Computed values

With WC, we obtain for trigonal Mg3Cd3S5Se (P3m1, No. 156) a theoretical bandgap of 1.57 eV.
With DFT-r2SCAN, we obtain for orthorhombic NbFeO3F2 (Cmcm, No. 63) a net magnetic moment μ of 0.00 μ_B/atom.
With DFT (LDA), we obtain for hexagonal SnWTe4 (P-6m2, No. 187) a density of states within about 0.2 eV of the Fermi energy of 0.369 states/eV per atom.
Calculations on rhombohedral ZnPbTe2 (R-3m, No. 166) with RPBE (remark: doubtful: it includes the strain energy of another functional's geometry) yield a formation enthalpy of -0.21 eV/atom.
With DFT (LDA), we obtain for orthorhombic AlPtRhFe (Pmmm, No. 47) a net magnetic moment μ of 0.94 μ_B/atom.
Calculations on monoclinic Ga3PAs2 (Cm, No. 8) (+2.4% uniaxial strain along [001]) with SevenNet-l3i5 (machine-learned potential) yield a volume of 22.9 Å^3/atom.
Calculations on orthorhombic NiAs (Cmc2_1, No. 36) with DFT-PBEsol yield a density of states within about 0.4 eV of the Fermi energy of 0.543 states/eV per atom.
Calculations on trigonal ScBSb2 (P3m1, No. 156) with DFT (LDA) yield a formation enthalpy of 0.17 eV/atom.
With optB86b-vdW, we obtain for tetragonal SnSi4Ge5 (I-4, No. 82) (+1% uniaxial strain along [001]) a directional harmonic mean hole mass ⟨1/m_h*⟩⁻¹ of 0.120 m₀.
Calculations on In2Sn (Fm-3m) with DFT-PBEsol yield a volume of 29.6 Å^3/atom.
With DFT-r2SCAN, we obtain for trigonal FeVC (P3m1, No. 156) (+1.6% uniaxial strain along [0001]) a net magnetic moment μ of 0.63 μ_B/atom.
Calculations on rhombohedral Sn2Ag3Co3 (R-3m, No. 166) with DFT-PBEsol yield a net magnetic moment μ of 0.41 μ_B/atom.
With revPBE+D3, we obtain for rhombohedral MgI2 (R-3m, No. 166) a volume of 34.8 Å^3/atom. As measured, MgI2 (P-3m1) has a volume of 34.18 Å³/atom (150 K, diffraction).
Calculations on tetragonal Al3Ag (P4/mmm, No. 123) (-3% biaxial strain in the (001) plane, other dimensions held) with DFT-PBE yield a frequency of the lowest Γ-point optical mode (negative values denote imaginary frequencies) of 77.94 cm⁻¹.
With SevenNet-0 (machine-learned potential), we obtain for monoclinic Ni2Pd3VSiGe2 (Pm, No. 6) (remark: doubtful: it relaxed to a cell whose proportions differ from the given one's by over 8%) a volume of 13.8 Å^3/atom.
Calculations on cubic Ga3InSb4 (P-43m, No. 215) (-1.5% biaxial strain in the (111) plane) with MACE-MPA-0 (machine-learned potential) yield a ΔE vs. the undeformed cell of 4.584 meV atom⁻¹ and an average in-plane normal stress (+ tensile, − compressive) of -1.590 GPa.
Calculations on cubic InB3As4 (P-43m, No. 215) with DFT-r2SCAN yield a ρ of 5.411 g/cm^3, an average nearest-neighbor distance of 2.206 Å, a lattice constant a of 5.157 Å and an average nearest-neighbor distance at the 4-coordinate B site of 2.172 Å.
With HSEsol, we obtain for a sheet of GeSnS2Se2 (+1.2% uniaxial strain along a shortest lattice vector) an ionization potential (IP) of 6.64 eV.
With vdW-DF-cx, we obtain for orthorhombic NiNa2O2 (Cmc2_1, No. 36) a volume of 12.0 Å^3/atom. When NiNa2O2 (Cmc21) is measured, the volume is 11.84 Å³/atom (diffraction).
With DFT-PBEsol, we obtain for MnP-type NiSi (-1.5% biaxial strain in the (100) plane) a density of states within about 0.2 eV of the Fermi energy of 0.288 states/eV per atom.
With MACE-MPA-0 (machine-learned potential), we obtain for TiRuIr2O8 (Pmmm) a formation enthalpy of -1.49 eV/atom.
With DFT-PBEsol, we obtain for orthorhombic Ti2NF2Cl (Pmmm, No. 47) (-1% uniaxial strain along [010]) a density of states within about 0.2 eV of the Fermi energy of 0.428 states/eV per atom, a ΔE vs. the undeformed cell of 2.313 meV atom⁻¹ and a stress along the uniaxial loading direction (positive for tension) of -4.082 GPa.
With DFT (LDA), we obtain for a sheet of MoS2 (+4.5% biaxial strain in its plane) a frequency of the lowest Γ-point optical mode (negative values denote imaginary frequencies) of 274.7 cm⁻¹.
With SCAN, we obtain for orthorhombic AlCrO2Cl2 (Pmm2, No. 25) (+1.5% uniaxial strain along [010]) (remark: doubtful) an electron band mass of 1.60 m₀.